First-principles data

KBiNb2O6 in P4/mmm, #123 (at 2.5 GPa) was studied in DFT (PBE), where its density of states within about 0.2 eV of the Fermi level equals 0.423 states/eV per atom. Cd2InSbO2 in I4/mmm, #139 was studied in r2SCAN meta-GGA, where its density of states within about 0.2 eV of the Fermi level equals 0.122 states/eV per atom. Within r2SCAN meta-GGA, RbNaH2O2 in Pm (+1% biaxial strain in the (001) plane) is found to have a theoretical band gap of 3.1 eV. Within DFT (PBE), MgCdZn2Se4 in Pm, #6 (+0.8% biaxial strain in the (001) plane) is found to have a lattice constant a of 6.933 Å, a lattice constant b of 4.210 Å, a lattice constant c of 7.169 Å, a density of 4.630 g/cm³, a mean distance to the nearest neighbour of 2.529 Å and a shortest distance from Zn to its first shell of neighbours of 2.489 Å. Experimentally, BaTiO3 (Pm-3m) has a band gap of 3.41 eV (thermal gap from high-temperature equilibrium conductivity (above 600 C), conductivity minimum vs PO2). cubic BaTiO3 in Pm-3m, #221 was studied in DFT (PBE), where its theoretical band gap equals 1.7 eV. KS in P-62m, #189 was studied in HSE06@PBE, where its theoretical smallest direct gap equals 2.869 eV. AlInGa4N6 in Cm (+2.25% shear strain between [100] and [010]) was studied in DFT (PBE), where its mean distance to the nearest neighbour equals 1.953 Å, its shortest distance from Al to its first shell of neighbours equals 1.900 Å and its longest distance from Al to its first shell of neighbours equals 1.937 Å. Within AM05, InBSb2 in R3m (at 1.5 GPa) is found to have a volume of 25 Å³/atom. InBNAs in P-6m2 was studied in r2SCAN+D3(BJ) (remark: doubtful), where its hole mass (harmonic mean over directions) equals 0.269 m_e. Within PW91, PtAl2 in I4/mmm, #139 (-3% biaxial strain in the (001) plane, other dimensions held) (remark: without LO-TO splitting) is found to have a highest zone-center phonon of 449 cm-1. Within rVV10, a two-dimensional crystal of WMoO6 (-1% biaxial strain in its plane) is found to have a theoretical band gap of 1.2 eV. When unstrained Cu2O (Pn-3m) is measured, the volume is 12.97 Å³/atom (diffraction). Within DFT (PBE), Cu2O in Pn-3m, #224 (+2.4% biaxial strain in the (110) plane) is found to have a volume of 13 Å³/atom. Within DFT (PBEsol), CrTiCN in R3m, #160 (-2% biaxial strain in the (0001) plane) (remark: not the ground state) is found to have a density of states within about 0.2 eV of the Fermi level of 0.717 states/eV per atom, a mean Fermi velocity of 2.137 10⁵ m/s, a spin polarisation near the Fermi level of 42.25 %, a largest spin moment on one atom of 0.867 μB, an energy relative to the unstrained cell of 8.967 meV/atom and a mean in-plane stress, positive in tension of -8.871 GPa. In the lab, Y2O3 (Ia-3) shows a formation enthalpy of -1905.3 kJ/mol (298 K). cubic Y2O3 in Ia-3, #206 was studied in vdW-DF-cx, where its formation energy equals -3.9 eV/atom. When AlTaO4 (C2/m) at ambient pressure is measured, the volume is 11.73 Å³/atom (diffraction). AlTaO4 in Cmmm, #65 (at 15 GPa) was studied in PET-OMat-S (machine-learned potential), where its volume equals 10 Å³/atom. Within DFT (PBEsol), FePtNi6 in Cmcm, #63 (+1.5% biaxial strain in the (010) plane, other dimensions held) is found to have a magnetic moment of 0.9 μB/atom. Within DFT-LDA, L12 LuPt3 is found to have a density of states within about 0.2 eV of the Fermi level of 0.675 states/eV per atom and a mean Fermi velocity of 3.955 10⁵ m/s. Within revPBE, cubic spinel CdIn2O4 (+2.4% biaxial strain in the (001) plane) is found to have a theoretical smallest direct gap of 0.952 eV. Within DFT (PBE), PbSiC2 in P3m1, #156 (-1% biaxial strain in the (10-10) plane) is found to have a lowest optical phonon at the zone centre (negative if imaginary) of 135.3 cm⁻¹. Within SevenNet-l3i5 (machine-learned potential), MoReS6 in P4/m, #83 is found to have a lowest optical phonon at the zone centre (negative if imaginary) of -133.2 cm⁻¹. Experiment gives unstrained PbFe0.5Nb0.5O3 (alloy, rhombohedral perovskite, R3) an ordered moment of 2.55 μB (polycrystal, for Fe, 4.2 K, neutron diffraction). Pb2FeNbO6 in P4/mmm (-0.8% biaxial strain in the (001) plane) was studied in DFT (PBEsol), where its density of states within about 0.2 eV of the Fermi level equals 0.309 states/eV per atom, its spin polarisation near the Fermi level equals -48.04 % and its largest spin moment on one atom equals 2.893 μB. Within DFT (PBEsol), Sc4GaAl3N8 in Pm, #6 (+2% uniaxial strain along [100]) is found to have a volume of 10 Å³/atom. Within PET-OMat-S (machine-learned potential), a two-dimensional crystal of ZrTaSe4 (+1.6% biaxial strain in its plane) is found to have an energy relative to the unstrained cell of 5.081 meV/atom and a mean in-plane stress, positive in tension of 1.299 N/m. Within PBE+U, CsGdZnTe3 in P21/m is found to have a largest spin moment on one atom of 6.880 μB. Within MACE-MPA-0 (machine-learned potential), HfVO4 in P2_1, #4 (remark: doubtful) is found to have a lowest optical phonon at the zone centre (negative if imaginary) of -43.87 cm⁻¹. Within DFT (PBE), Ba2TiSnO6 in P4/mmm is found to have an electron effective mass of 0.29 m_e. In2CO in R-3m (-2.4% uniaxial strain along [0001]) was studied in PW91, where its density of states within about 0.2 eV of the Fermi level equals 0.188 states/eV per atom and its mean Fermi velocity equals 4.732 10⁵ m/s. Within DFT (PBE), LiBaLaTeO6 in F-43m, #216 (at 16 GPa) (remark: doubtful) is found to have a hole mass (harmonic mean over directions) of 1.180 m_e. Hf2N in P4_2/mnm, #136 (+0.75% biaxial strain in the (001) plane) was studied in DFT (PBEsol), where its lattice constant a equals 5.327 Å, its lattice constant c equals 3.209 Å, its density equals 13.53 g/cm³, its mean distance to the nearest neighbour equals 2.223 Å, its shortest distance from Hf to its first shell of neighbours equals 2.223 Å and its longest distance from Hf to its first shell of neighbours equals 2.228 Å. Experimentally, unstrained SiC (3C, F-43m) has a smallest direct gap of 5.8 eV (X5v-X1c critical point transition, assigned with band calculation, reflectivity). 19H-SiC in P3m1, #156 (+4.5% uniaxial strain along [0001], other dimensions held) was studied in HSE06@PBE, where its theoretical smallest direct gap equals 4.084 eV. Within MACE-MPA-0 (machine-learned potential), Ba3SrSn2O8 in Amm2 is found to have a volume of 17 Å³/atom. La5YO9 in P3m1, #156 (+1.2% biaxial strain in the (0001) plane) was studied in DFT (PBE), where its volume equals 16 Å³/atom.